First-principles data

Task: estimate the DFT (PBE) result for tetragonal SrMnBi₂ (#119) (ε_[110] = +0.75%, uniaxial).
Answer: calculated band gap 0.0 eV

Task: estimate the PBE+D3 result for tetragonal ordered Mg₀.₅Cd₀.₂₅Zn₀.₂₅O (#123) (ordering with P4mm symmetry, 57% of pairs unlike).
Answer: calculated band gap 0.6 eV

Task: estimate the GW (G0W0 from PBE) result for cubic diamond (C) ([110]–[001] shear strain: +5.4%).
Answer: calculated band gap 5.1 eV
Measurements on unstrained C (diamond, Fd-3m) find a band gap of 5.5 eV.

Q: What does DFT (PBE) give for AgAlB4C4 (P2/m) (+1% uniaxial strain along [001]) (remark: doubtful: the k-points may have missed a band edge, or a crossing of bands)?
A: The calculated band gap is 0.2 eV.

Task: estimate the LDA+U result for Y2AsPO8 (I-42d).
Answer: calculated band gap 4.5 eV

Task: estimate the GW (G0W0 from PBE) result for rutile SnO₂.
Answer: calculated band gap 2.4 eV
Experimentally, SnO2 (P42/mnm) has a band gap of 3.6 eV (bulk).

Q: What does HSE06@PBE give for tetragonal ordered Ge₀.₅Si₀.₅O₂ (#82) (biaxially strained by +1.5% in the (110) plane)?
A: The calculated band gap is 6.3 eV.

Task: estimate the DFT (PBEsol) result for PdMnSbBi (P3m1) (-0.75% biaxial strain in the (0001) plane).
Answer: calculated band gap 0.0 eV

Task: estimate the HSE06@PBE result for monoclinic HfZr₂O₆ (#5).
Answer: calculated band gap 6.1 eV

Task: estimate the AM05 result for CaCu5-type SrCu₅ (biaxially strained by +3% in the (0001) plane).
Answer: calculated band gap 0.0 eV

Task: estimate the HSE06 hybrid DFT result for cubic SrTiO₃ (#221) (ε_[111] = -3%, uniaxial).
Answer: calculated band gap 3.2 eV
Experimentally, unstrained SrTiO3 (perovskite, Pm-3m) has a band gap of 3.3 eV.

Q: What does DFT (PBEsol) give for GaAlAsSb (Pmm2) (remark: doubtful: the gap is so narrow that the bands may be crossed or inverted)?
A: The calculated band gap is 0.1 eV.

Task: estimate the r²SCAN0 result for TlAlH4 (C2/c).
Answer: calculated band gap 2.7 eV

Q: What does GW (G0W0 from PBE) give for marcasite-type FeP₂ (#58)?
A: The calculated band gap is 0.5 eV.
In the lab, FeP2 (Pnnm) shows a band gap of 0.37 eV.

Q: What does vdW-DF-cx give for monoclinic WTi₃O₈ (#10)?
A: The calculated band gap is 0.0 eV.

Task: estimate the DFT (PBEsol) result for tetragonal CaMnBi₂ (#119) (ε_[100] = +3%, uniaxial).
Answer: calculated band gap 0.0 eV
Measurements on unstrained CaMnBi2 (P4/nmm) find a band gap of 0 eV (a metal, no gap).

Task: estimate the rev-vdW-DF2 result for 3R-MoSe₂ (biaxially strained by -0.75% in the (0001) plane).
Answer: calculated band gap 0.9 eV
As measured, MoSe2 (3-layer polytype, R3m) has an optical gap of 1.4 eV (nanostructure, 2 layers, 4 K, photoluminescence).

Task: estimate the mBJ result for tetragonal KLaTi₂O₆ (#123) (remark: doubtful: the cells may differ in a second way, such as a distortion that only some of them made, so their differences needn't come from the stated change).
Answer: calculated band gap 2.6 eV

Q: What does HSE06@PBE give for orthorhombic SrPbZr₂O₆ (#25) (ε_[010] = +1.5%, uniaxial)?
A: The calculated band gap is 4.8 eV.

Task: estimate the HSE06@PBE result for trigonal ordered WS₁.₂₅Se₀.₇₅ (#156).
Answer: calculated band gap 1.2 eV

Task: estimate the SCAN result for orthorhombic ordered Sn₀.₂₅Ge₀.₅Si₀.₂₅O₂ (#65) (ε_[100] = -1%, uniaxial).
Answer: calculated band gap 2.5 eV

Task: estimate the revPBE+D3 result for tetragonal Cu₂NF (#115) (at 5 GPa).
Answer: calculated band gap 0.0 eV

Q: What does r²SCAN+D3(BJ) give for AlCl3 (C2/m) (-0.75% biaxial strain in the (001) plane)?
A: The calculated band gap is 5.8 eV.

Q: What does HSE06@PBE give for NaAgClBr (R3m) (+2% biaxial strain in the (0001) plane)?
A: The calculated band gap is 3.5 eV.

Task: estimate the DFT (PBE) result for tetragonal Ti₂CN (#123) (biaxially strained by +0.5% in the (100) plane).
Answer: calculated band gap 0.0 eV

Q: What does PBE0@PBE give for alpha-LiAlO2 (R-3m)?
A: The calculated band gap is 9.1 eV.

Task: estimate the HSE06@PBE result for cubic Ba₂BiTaO₆.
Answer: calculated band gap 3.8 eV
Experimentally, Ba2BiTaO6 (R-3) has a band gap of 3.2 eV (film, 40 nm, optical absorption).

Task: estimate the HSE06 hybrid DFT result for tetragonal SrPbZrTiO₆ (#99) (ε_[001] = +1.5%, uniaxial).
Answer: calculated band gap 3.3 eV

Task: estimate the GW (G0W0 from PBE) result for monoclinic ordered Ge₀.₂₅Si₀.₇₅O₂ (#5).
Answer: calculated band gap 8.1 eV

Task: estimate the r²SCAN+rVV10 result for orthorhombic ordered W₀.₂₅Mo₀.₇₅S₁.₅Se₀.₅ (#25) ([100]–[001] shear strain: +3.6%).
Answer: calculated band gap 0.9 eV

Q: What does SCAN give for layered perovskite Sr₂MoO₄ (#139) (fixed Sr₂SnO₄ cell)?
A: The calculated band gap is 0.0 eV.
When unstrained Sr2MoO4 (I4/mmm) is measured, the band gap is 0 eV (a metal, no gap).

Q: What does LAK give for AgCuGa (R3m)?
A: The calculated band gap is 0.0 eV.